## rhombohedral K₃LaBr₆ (potassium lanthanum bromide) (space group R-3), (11-20) slab, 12.4 Å film
SOGGA results
calculated direct band gap: 3.201 eV

## trigonal SbSeCl (space group P3m1), two-dimensional crystal, 1 layer
TASK results
calculated direct band gap: 2.505 eV

## orthorhombic HfSi₂C₃(100) surface (space group Imm2), 8.0 Å film
HISS results
calculated direct band gap: 1.924 eV

## trigonal PbVAsO₆ (space group P312)
DFT (LDA) results
calculated direct band gap: 0.424 eV

## orthorhombic AgAlS₂ (silver aluminum sulfide) (space group Pna2₁), (010) slab, 7.9 Å film
DFT-r2SCAN results
calculated direct band gap: 2.671 eV
expt.: bulk AgAlS2 (I-42d): band gap 3.13 eV (single crystal, room-temperature gap)

## monoclinic Ag₂InGaSe₂Te₂ (space group C2)
DFT-r2SCAN results
calculated direct band gap: 0.643 eV

## tetragonal CsRbH₂Cl₄ (space group I422)
HISS+SOC results
calculated direct band gap: 7.136 eV

## trigonal Cs₂SiH₆(11-20) surface (space group P-3m1), 8.6 Å film
DFT-r2SCAN results
calculated direct band gap: 2.243 eV

## monoclinic CsBeCl₃ (cesium beryllium chloride) (space group C2/m), (110) slab, 14.0 Å film
HSE12 results
calculated direct band gap: 6.923 eV

## tetragonal CsAgCl₂(100) surface, 9.9 Å film
DFT-r2SCAN results
calculated direct band gap: 3.217 eV

## orthorhombic CaCuBi intermetallic (space group Pnma), (010) slab, 6.9 Å film
DFT-HSE06 results
calculated direct band gap: 0.491 eV

## orthorhombic CuBiS₂ (copper bismuth sulfide) (space group Fdd2), (100) slab, 7.6 Å film
DFT-HSE06 results
calculated direct band gap: 1.683 eV
expt.: bulk CuBiS2 (Pnma): band gap 1.65 eV

## pyrite-type FeTe₂(001) surface, 15.4 Å film
DFT-r2SCAN results
calculated direct band gap: 0.377 eV

## orthorhombic perovskite ZnGeO₃
HSE12s results
calculated direct band gap: 4.507 eV

## hexagonal Ca₃STe₂(10-10) surface (space group P6₃/mmc), 7.3 Å film
DFT-PBEsol results
remark: doubtful: the cells may differ in a second way, such as a distortion that only some of them made, so their differences needn't come from the stated change
calculated direct band gap: 0.455 eV

## tetragonal CaCuAs (calcium copper arsenide) (space group I4₁md), (110) slab, 7.2 Å film
r2SCAN+D3(BJ)-ATM+SOC results
calculated direct band gap: 0.607 eV